{"formula": "cubic SrGeO₃", "xc": "HSE06+D3", "cell length a [angstrom]": 3.765}
{"formula": "rock-salt BaO", "xc": "revPBE", "cell length a [angstrom]": 5.623, "experiment": "a = 5.52 Å (powder, X-ray diffraction)"}
{"formula": "tetragonal Cd₁₂Ge₁₇B₈O₅₈", "sg": "P4̄", "xc": "revPBE+D3", "cell length a [angstrom]": 15.069, "lattice parameter c [angstrom]": 4.739, "experiment": "a = 14.928, c = 4.697 Å (293 K, diffraction)"}
{"formula": "D0a NbNi₃", "xc": "revTPSS", "cell length a [angstrom]": 4.191, "b [angstrom]": 5.048, "lattice parameter c [angstrom]": 4.500, "experiment": "a = 4.25, b = 5.11, c = 4.54 Å (diffraction, on the paper's own axes)"}
{"formula": "orthorhombic Cs₂AgF₄", "sg": "Cmce", "xc": "revPBE+D3", "cell length a [angstrom]": 14.528, "b [angstrom]": 6.634, "lattice parameter c [angstrom]": 6.634}
{"formula": "A15 Nb₃Ge", "sg": "Pm3̄n", "xc": "BLYP", "cell length a [angstrom]": 5.237, "experiment": "a = 5.168 Å (cubic, X-ray diffraction)"}
{"formula": "orthorhombic IrSe₂", "sg": "Pnma", "xc": "PBEsol", "cell length a [angstrom]": 20.910, "b [angstrom]": 3.759, "lattice parameter c [angstrom]": 5.927, "experiment": "a = 20.94, b = 3.74, c = 5.93 Å (diffraction, on the paper's own axes)"}
{"formula": "monoclinic OsO₄", "sg": "C2/c", "xc": "r2SCAN+D4", "cell length a [angstrom]": 9.277, "b [angstrom]": 4.398, "lattice parameter c [angstrom]": 8.441, "∠(a, c) [°]": 116.56}